[GGA-PBEsol] orthorhombic ordered CdS0.5Te0.5(100) slab [#31], 13.1 Å thin film: γ_surf = 0.3 J/m^2
[N12] tetragonal Co6Pd [#139]: magnetization M = 1.4 μB/atom
[r²SCAN] monoclinic InGa3P3As [#8], sulfur replacing phosphorus (site 2 of 4), 1/12 substitution (remark: doubtful): substitution energy E_sub = 0.6 eV
[r²SCAN+rVV10] TaPt [P4/nmm], Co substituting for Pt, 1 in 16: substitution energy E_sub = 1.5 eV
[GGA-PBEsol] tetragonal Ti4NbCN4 [#139]: compression modulus = 302 GPa
[HSE06] CdHgS2 [P-4m2]: calculated lowest direct bandgap = 1.143 eV
[r²SCAN] triclinic CuWO4 [P-1], Ta substituting for W, 1 in 4 (remark: not the ground state): substitution energy E_sub = -0.8 eV
[vdW-DF-C09] monoclinic Y6AuSe5(010) slab [#12], 6.1 Å thin film: electronic density of states near the Fermi level (within about 0.2 eV) = 0.626 states/eV per atom
[HSEsol] rhombohedral V3Cr3Ge2(10-10) slab [#155], 7.5 Å thin film (remark: doubtful: it includes the strain energy of another functional's geometry): γ_surf = 3.1 J/m^2
[HSE06] chalcopyrite CdSnSb2(110) slab, 4.6 Å thin film: calculated lowest direct bandgap = 1.260 eV
[GGA-PBEsol] tetragonal Co2PtNiAl2 [#99]: lowest optical phonon frequency at Γ (imaginary shown as negative) = 115.0 cm-1
[GGA-PBEsol] tetragonal ScZr5Zn4 [#123]: average volume per atom = 19 Å³/atom
[r²SCAN] hexagonal Ta3NiS6 [#182], neutral vacancy on the tantalum sublattice (site 1 of 2), simulation box of 40 atoms: average displacement of first-nearest-neighbor atoms away from the defect site = 0.007 Å, displacement d_max of the most displaced host atom = 0.145 Å
[HISS] monoclinic Hf2V2C3(001) slab [#12], 14.9 Å thin film (remark: doubtful: it includes the strain energy of another functional's geometry): γ_surf = 1.9 J/m^2
[HSE06] V6IrAu [Pm-3]: electronic density of states near the Fermi level (within about 0.4 eV) = 0.794 states/eV per atom
[r²SCAN] Zr3Co2PtAl3 [P-62m]: lattice parameter a = 6.969 Å, unit cell dimension c = 3.502 Å
[SOGGA] orthorhombic Mg8PdAu2 [#71], indium replacing magnesium (next to 2 Au, 8 Mg and 2 Pd), 1/32 substitution: electronic density of states near the Fermi level (within about 0.4 eV) = 0.331 states/eV per atom
[HSEsol] tetragonal GdZnAsO [#129]: largest on-site spin moment = 6.856 μB
[r²SCAN+rVV10] tetragonal Mn4CoAl5(110) slab [#123], 7.8 Å thin film: electronic density of states near the Fermi level (within about 0.2 eV) = 0.519 states/eV per atom, largest on-site spin moment = 3.827 μB
[r²SCAN] cubic Fe12PtPd3 [#229], cadmium replacing palladium, 1/6 substitution: electronic density of states near the Fermi level (within about 0.4 eV) = 0.852 states/eV per atom, spin polarization near the Fermi level = -70.42 %, total spin moment ms of the cell = 71.23 μB, largest on-site spin moment = 2.953 μB
[LDA] CuBS2 [I-42d], Zr substituting for Cu, 1 in 10 (remark: doubtful: the moment doesn't fit the electron count, so bands are partly filled on this k-mesh): calculated largest energy gap near the Fermi level = 1.459 eV, calculated energy gap between occupied and unoccupied states = 0.000 eV [measured: undoped CuBS2 (I-42d): band gap 3.61 eV (powder, UV-Vis diffuse reflectance)]
[GGA-PBEsol] monoclinic Cu3AuAg6 [#5] (remark: doubtful: the k-mesh, or the interpolation on it, may be too coarse): electronic density of states near the Fermi level (within about 0.4 eV) = 0.270 states/eV per atom
[r²SCAN] YbIr, (110)-oriented slab, roughly 12 angstroms thick: work function Φ = 3.6 eV
[r²SCAN] trigonal InAl3As3Sb [#156]: average electron effective mass = 0.12 m_0